Computed values

* AgPdI₃O₉ [P-1]: GGA-PBE (remark: it relaxed far from the starting structure) volume 17.6 Å³ per atom; vs experiment: volume 15.61 Å³/atom (173 K, diffraction)
* L12 Al₃U: r2SCAN-L volume 20.2 Å³ per atom; vs experiment: volume 19.23 Å³/atom (diffraction)
* AlB2-type MnB₂: vdW-DF3-opt2 volume 7.6 Å³ per atom; vs experiment: volume 7.92 Å³/atom (diffraction)
* hexagonal graphite (C): r2SCAN+D3 volume 8.8 Å³ per atom; vs experiment: volume 8.82 Å³/atom (diffraction)
* CdEr₂S₄ [Fd-3m]: r2SCAN+rVV10 volume 24.5 Å³ per atom; vs experiment: volume 24.42 Å³/atom (diffraction)
* cryolite (AlNa₃F₆): rev-vdW-DF2 volume 11.9 Å³ per atom; vs experiment: volume 11.75 Å³/atom (diffraction)
* α-AlO₂H, on the r2SCAN structure: AFQMC (remark: in a supercell of 32 atoms, carried to the infinite crystal by the RPA) volume 7.4 Å³ per atom; vs experiment: volume 7.38 Å³/atom (diffraction)
* B2 PdAl [Pm-3m]: r2SCAN+D4 volume 14.1 Å³ per atom
* GdNO₅H₂ [P2₁]: vdW-DF-cx volume 10.0 Å³ per atom; vs experiment: volume 10.11 Å³/atom (296 K, diffraction)
* HgF₂ [Fm-3m]: vdW-DF3-opt2 volume 14.5 Å³ per atom; vs experiment: volume 14.17 Å³/atom (diffraction)
* Cr₂SiO₄ [Fddd]: revPBE volume 11.8 Å³ per atom; vs experiment: volume 10.89 Å³/atom (diffraction)
* Ruddlesden-Popper TiSr₂O₄: revTPSS volume 13.7 Å³ per atom; vs experiment: volume 13.58 Å³/atom (diffraction)